Computed values

crystal	space group	case	functional	remark	result	experiment
NaInSi2O6	C2/c	-	HSE06	-	computed E_gap 5.59 eV	-
Nb7Zr(12-32) surface	R-3m, rhombohedral	-	r²SCAN	-	WF 3.71 eV	-
Be2MgP2	P-3m1, trigonal	-	HSE06	-	computed direct gap Eg^dir 3.51 eV	-
Ba2MgB6O12	R-3	-	diffusion Monte Carlo on cohesion (with LDA's fixed nodes, against r²SCAN)	-	ΔE_coh (DMC − DFT) -0.08 eV/atom	-
Fe3MnNb2	P6_3/mmc, hexagonal	-	r²SCAN	-	enthalpy of formation -0.03 eV/atom	-
Na4SnO3	Cc	(010) surface	r²SCAN	-	surface energy per unit area 0.55 J m-2	-
cubic perovskite SrFeO3	Pm-3m	-	HSE06	-	computed E_gap 0.00 eV	SrFeO3 (Pm-3m): band gap = 0.0 eV (film, ellipsometry)
AgCoF6	P-1	-	r²SCAN+U	-	maximum local magnetic moment 2.97 μ_B; volume magnetization μ0M 0.00 T; magnetic energy difference ΔE = E_other − EFM (lowest-energy other order) -3 meV per magnetic atom	-
MnO9P3	Cc, monoclinic	-	r²SCAN+U	the magnetic order is undecided	magnetic moment 0.10 μB/atom	-
GeSb4Se4	P-3m1	-	optB86b-vdW	-	volume per atom 27.0 Å3/atom	-
In2O6SnZn	R3, rhombohedral	-	HSE06	-	computed E_gap 3.00 eV	-
BiSc6Te4(130) surface	Cmcm, orthorhombic	-	r²SCAN	-	surface energy per unit area 0.46 J m-2	-
HoPdAl	P-62m	-	r²SCAN	-	ρ 8.48 g/cc; decomposition energy (negative if stable) 14 meV/atom; density of states at the Fermi level 0.62 per eV per atom	-
CrVS3	P21/m	-	r²SCAN	-	magnetic moment 0.00 μB/atom	-
Pb13Rh4Sr3(100) surface	Pm-3n, cubic	-	r²SCAN	-	WF 3.41 eV	-
BCaFe	P4/nmm, tetragonal	-	r²SCAN	-	magnetization μ_0M (r2SCAN) 0.22 T	-